Computed values

When ScSn2VO6 [P4/mmm] is calculated with PBE, the computed E_gap is 0.0 eV.
When cubic strontium zirconium trioxide (+2% biaxial strain in the (111) plane) is calculated with PBEsol, the computed E_gap is 3.0 eV.
We ran rev-vdW-DF2 on Sc2AlGaO6 [R-3] (at 15 GPa) and found that its computed E_gap is 4.4 eV.
When Cs2SnCdI6 [P4/m] (-0.75% biaxial strain in the (100) plane) is calculated with PBE, the computed E_gap is 0.7 eV.
When ordered Cs0.5Rb0.5 [P4/mmm] (-3.6% biaxial strain in the (001) plane, other dimensions held) is calculated with AM05, the computed E_gap is 0.0 eV.
When RbAgIn2Br8 [P-1] (at 2 GPa) is calculated with PBEsol, the computed E_gap is 0.8 eV.
We ran rev-vdW-DF2 on PbAl2ZrO6 [R32] and found that its computed E_gap is 2.3 eV.
We ran PBE0@PBE on cubic trilithium bismuthide (+2.4% biaxial strain in the (001) plane) and found that its computed E_gap is 1.3 eV. Experimentally, unstrained Li3Bi (Fm-3m) has a band gap of 0.7 eV (thermal gap).
When Li2Sr2CTe [Pmn2_1] is calculated with HSE06@PBE, the computed E_gap is 1.2 eV.
When InNbO2S2 [P2_1] (+0.8% biaxial strain in the (001) plane) is calculated with PBEsol, the computed E_gap is 1.5 eV.
When TiSi3O8 [C2] (on the lattice of GeSi3O8) is calculated with HSE06, the computed E_gap is 6.2 eV.
When TiSiO4 [P63mc] is calculated with PBE0+D3(BJ)-ATM, the computed E_gap is 6.6 eV.
We ran LDA on ordered Mg0.5Zn0.5O [P3m1] and found that its computed E_gap is 1.8 eV. When Mg0.5Zn0.5O (alloy) is measured, the band gap is 4.5 eV (film).
When KLiH2Se2 [P-4m2] is calculated with GW (G0W0 from PBE), the computed E_gap is 4.2 eV.
We ran GW (G0W0 from PBE) on wurtzite beryllium selenide [P6_3mc] (+3% biaxial strain in the (0001) plane) and found that its computed E_gap is 4.4 eV. Experimentally, unstrained BeSe (F-43m) has a band gap of 4.2 eV.
We ran HSE06@PBE on rhombohedral perovskite lanthanum aluminium oxide (+1% biaxial strain in the (11-20) plane) and found that its computed E_gap is 5.3 eV. Experimentally, unstrained LaAlO3 (R-3c) has a band gap of 5.6 eV (single crystal, optical measurement).
We ran HSE06 on Ca3PI3 [Pm-3m] and found that its computed E_gap is 2.2 eV.
When BaSrZrPbO6 [Pmm2] is calculated with PBE, the computed E_gap is 1.4 eV.
We ran PBE+D2 on a sheet of InS (+1.6% uniaxial strain in its plane, at right angles to a shortest lattice vector) and found that its computed E_gap is 1.6 eV.
When Sr2PbZrO6 [Fm-3m] is calculated with HSE06@PBE, the computed E_gap is 4.4 eV.
We ran rSCAN on ordered W0.25Mo0.75Te2 [Pmm2] (+3% shear strain between [010] and [001]) and found that its computed E_gap is 0.8 eV.
When Ti2Sn3O10 [Cmmm] is calculated with HSE06, the computed E_gap is 3.3 eV.
When YGa2 [P6/mmm] (+3% uniaxial strain along [0001]) is calculated with PBEsol, the computed E_gap is 0.0 eV. In the lab, unstrained YGa2 (C32, P6/mmm) shows a band gap of 0 eV (a metal, no gap).
When titanium(IV) oxide-II (-0.8% uniaxial strain along [001]) is calculated with HSE06, the computed E_gap is 4.2 eV. Experimentally, TiO2 (Pbcn) has a band gap of 3.18 eV (powder, nanostructure, valence-loss EELS and UV-VIS diffuse reflectance).